Calculated properties

At the GGA-PBEsol level, Os3ErB2 (space group P6/mmm, No. 191) (compare: mixture) (remark: 4f levels left out) shows a volume V from the PBE functional revised for solids (PBEsol) of 13.03 Å³ per atom and a PBEsol formation enthalpy ΔH_f at 0 K of -0.342 eV/atom.
According to GGA-PBEsol, RhKP (space group P4/nmm, No. 129) (compare: mixture) has a volume V from the PBE functional revised for solids (PBEsol) of 26.09 Å³ per atom and a PBEsol formation enthalpy ΔH_f at 0 K of -0.656 eV/atom.
According to GGA-PBEsol, TaCoTe2 (space group P2_1/c, No. 14) (compare: structure) has a volume V from the PBE functional revised for solids (PBEsol) of 21.80 Å³ per atom, a PBEsol formation enthalpy ΔH_f at 0 K of -0.350 eV/atom and a maximum local magnetic moment (PBEsol) of 0.00 Bohr magnetons. Experiment gives it a volume of 22.21 Å³/atom (298 K, diffraction).
At the GGA-PBEsol level, Mo2MnB4 (space group Immm) (compare: mixture) shows a volume V from the PBE functional revised for solids (PBEsol) of 9.06 Å³ per atom, a PBEsol formation enthalpy ΔH_f at 0 K of -0.386 eV/atom and a maximum local magnetic moment (PBEsol) of 1.89 Bohr magnetons.
At the GGA-PBEsol level, In3Pt2 (space group P-3m1, No. 164) (compare: mixture) shows a volume V from the PBE functional revised for solids (PBEsol) of 19.81 Å³ per atom and a PBEsol formation enthalpy ΔH_f at 0 K of -0.489 eV/atom.
At the GGA-PBEsol level, rhombohedral ZnIn2S4 (space group R3m) (compare: structure) shows a volume V from the PBE functional revised for solids (PBEsol) of 22.51 Å³ per atom and a PBEsol formation enthalpy ΔH_f at 0 K of -0.591 eV/atom. Experimentally, ZnIn2S4 (R3m) has a volume of 22.65 Å³/atom (diffraction).
According to GGA-PBEsol, full-Heusler Pd2YSb (compare: mixture) has a volume V from the PBE functional revised for solids (PBEsol) of 18.90 Å³ per atom and a PBEsol formation enthalpy ΔH_f at 0 K of -0.877 eV/atom.